Calculated properties

r2SCAN gives rhombohedral SnCoNa2I6 (space group R3, #146) (remark: doubtful; without LO-TO splitting) a highest-frequency Γ mode without LO–TO splitting of 144 cm^-1.

PBEsol predicts that TaAs (space group I41md) (+1% uniaxial strain along [001]) (remark: without LO-TO splitting) has a highest-frequency Γ mode without LO–TO splitting of 257 cm^-1. Measurements on TaAs (I41md) find a highest zone-centre phonon of 261 cm⁻¹ (at room temperature, by polarised Raman scattering, on a single crystal).

HSE03 predicts that cubic BiNi4In4Sb3 (space group P-43m, #215) (remark: without LO-TO splitting) has a highest-frequency Γ mode without LO–TO splitting of 182 cm^-1.

MACE-MPA-0 (machine-learned potential) gives tetragonal Al2Nb2Zr (space group P4/mbm, #127) (remark: without LO-TO splitting) a highest-frequency Γ mode without LO–TO splitting of 366 cm^-1.

PET-OMAD-S (machine-learned potential) gives CaRh3SiGe (space group P-6m2) (remark: without LO-TO splitting) a highest-frequency Γ mode without LO–TO splitting of 395 cm^-1.

PBEsol predicts that TeO2 (space group Fdd2) (at 5 GPa) (remark: doubtful: it relaxed to a cell whose proportions differ from the given one's by over 8%; without LO-TO splitting) has a highest-frequency Γ mode without LO–TO splitting of 697 cm^-1. In the lab, TeO2 (alpha-TeO2 tetragonal, P41212) at ambient pressure shows a highest zone-centre phonon of 784 cm⁻¹ (single crystal, polarized Raman).

r2SCAN predicts that tetragonal Mn2Sr2OSe2F2 (space group I4/mmm, #139) (pressure: 12 GPa) (remark: without LO-TO splitting) has a highest-frequency Γ mode without LO–TO splitting of 508 cm^-1.

HSE06 predicts that cubic Pd2Na (space group Fd-3m, #227) (remark: without LO-TO splitting) has a highest-frequency Γ mode without LO–TO splitting of 269 cm^-1.

PBEsol predicts that Sn2GeSi (space group C2) (+2.4% uniaxial strain along [100], other dimensions held) (remark: without LO-TO splitting) has a highest-frequency Γ mode without LO–TO splitting of 411 cm^-1.

HSE06 gives cubic FeBa2SbO6 (space group Fm-3m, #225) (remark: not the ground state; without LO-TO splitting) a highest-frequency Γ mode without LO–TO splitting of 739 cm^-1.

BEEF-vdW gives tetragonal AlTa8 (space group I4/mmm, #139) (remark: without LO-TO splitting) a highest-frequency Γ mode without LO–TO splitting of 296 cm^-1.

r2SCAN predicts that rhombohedral Cd4SSeTe2 (space group R-3m, #166) (pressure: 1.5 GPa) (remark: without LO-TO splitting) has a highest-frequency Γ mode without LO–TO splitting of 206 cm^-1.

MACE-MPA-0 (machine-learned potential) predicts that cubic Ti4O (space group Pm-3m, #221) (remark: without LO-TO splitting) has a highest-frequency Γ mode without LO–TO splitting of 381 cm^-1.

PBEsol gives Pt2NiAl3 (space group R3m) (-0.5% biaxial strain in the (11-20) plane) (remark: without LO-TO splitting) a highest-frequency Γ mode without LO–TO splitting of 327 cm^-1.

r2SCAN gives hexagonal GaAu (space group P63/mmc, #194) (lattice parameters set to AuSn values) (remark: without LO-TO splitting) a highest-frequency Γ mode without LO–TO splitting of 135 cm^-1.

r2SCAN predicts that tetragonal BiCuOTe (space group P4/nmm, #129) (+1.5% axial strain along [100] at fixed cross-section) (remark: without LO-TO splitting) has a highest-frequency Γ mode without LO–TO splitting of 366 cm^-1.